Q: What does r²SCAN give for BiLaNa2S4 (No. 10)?
A: The average volume per atom is 24.6 Å³ per atom.

Task: estimate the rev-vdW-DF2 result for magnesium carbodiimide (MgCN2) (No. 12).
Answer: average volume per atom 11.0 Å³ per atom

Task: estimate the GGA-PBEsol result for CsF6LiZr (No. 149) (-3% isotropic strain within the (0001) plane).
Answer: average volume per atom 17.9 Å³ per atom

Q: What does r²SCAN+rVV10 give for tin(II) sulfide (SnS) (No. 44)?
A: The average volume per atom is 27.2 Å³ per atom.
Measurements on SnS (Pnma) find a volume of 24.54 Å³/atom (diffraction).

Task: estimate the GGA-PBEsol result for AuCuI6K2 (No. 139).
Answer: average volume per atom 37.0 Å³ per atom

Task: estimate the GGA-PBEsol result for AgBaHfNaS4 (No. 112).
Answer: average volume per atom 24.8 Å³ per atom

Q: What does r²SCAN give for AuMg4NiRh2 (No. 166)?
A: The average volume per atom is 14.9 Å³ per atom.

Q: What does GGA-PBEsol give for GaSb2Se (No. 12) (P-1 before relaxation)?
A: The average volume per atom is 28.8 Å³ per atom.

Q: What does HSE give for LiNaRaSnTe4 (No. 82)?
A: The average volume per atom is 36.2 Å³ per atom.

Task: estimate the OFR2 result for BaPt2As (I-42d).
Answer: average volume per atom 27.1 Å³ per atom

Task: estimate the r²SCAN result for ordered Cd0.125Zn0.875O (No. 156).
Answer: average volume per atom 12.4 Å³ per atom

Q: What does rMS-RPBEl give for Mg3Ti5 (No. 65)?
A: The average volume per atom is 18.8 Å³ per atom.

Q: What does GGA-PBEsol give for Cu4MgNb (No. 216)?
A: The average volume per atom is 13.6 Å³ per atom.

Q: What does r²SCAN give for ordered Al0.5Ga0.5In3N3Sb (No. 8)?
A: The average volume per atom is 17.9 Å³ per atom.

Q: What does rev-vdW-DF2 give for Ge5Te6 (R-3m)?
A: The average volume per atom is 27.3 Å³ per atom.

Q: What does MACE-MPA-0 (machine-learned potential) give for ordered MgTe0.2Se0.8 (No. 71)?
A: The average volume per atom is 22.0 Å³ per atom.

Task: estimate the GGA-PBEsol result for Y5ScNi2Zn4 (C2/m).
Answer: average volume per atom 20.0 Å³ per atom

Task: estimate the GGA-PBEsol result for FeRh4Sn2Zn (No. 123) (remark: not the ground state).
Answer: average volume per atom 14.7 Å³ per atom

Q: What does SevenNet-l3i5 (machine-learned potential) give for TaTi2 (No. 65) (remark: doubtful: it relaxed to a cell whose proportions differ from the given one's by over 8%)?
A: The average volume per atom is 17.5 Å³ per atom.

Task: estimate the vdW-DF result for AlMg2NaSe4 (No. 121).
Answer: average volume per atom 28.2 Å³ per atom

Q: What does r²SCAN give for NiCo2Ge2 (P4/mbm) (at 20 GPa)?
A: The average volume per atom is 11.0 Å³ per atom.

Q: What does GGA-PBEsol give for CuInO6Si2 (No. 146)?
A: The average volume per atom is 9.8 Å³ per atom.

Task: estimate the N12 result for Ga6K (No. 221).
Answer: average volume per atom 31.3 Å³ per atom

Task: estimate the SevenNet-0 (machine-learned potential) result for CdCsF6Sc (No. 149).
Answer: average volume per atom 21.2 Å³ per atom

Task: estimate the PET-OMAD-S (machine-learned potential) result for Cs2KRbMg2Cd2Sb4 (Fmm2) (-1.2% uniaxial strain along [100]).
Answer: average volume per atom 33.6 Å³ per atom

Task: estimate the TM result for GaLiNiRh (No. 216).
Answer: average volume per atom 11.9 Å³ per atom

Q: What does GGA-PBEsol give for CdCsLiSe2 (No. 10) (remark: doubtful: it relaxed to a cell whose proportions differ from the given one's by over 8%)?
A: The average volume per atom is 27.7 Å³ per atom.

Task: estimate the BLYP result for L12 Cu3Ag (Pm-3m).
Answer: average volume per atom 14.4 Å³ per atom

Task: estimate the r²SCAN result for AlMo2Rh (No. 123).
Answer: average volume per atom 14.8 Å³ per atom

Q: What does GGA-PBEsol give for ordered EuMg0.5Zn0.5Al3 (No. 21) (+3% isotropic strain within the (100) plane)?
A: The average volume per atom is 21.7 Å³ per atom.

Task: estimate the HSE result for ordered In0.5Al0.5BN2 (No. 156).
Answer: average volume per atom 9.2 Å³ per atom

Q: What does PET-OMat-S (machine-learned potential) give for Cu4GeTe5 (No. 166)?
A: The average volume per atom is 21.6 Å³ per atom.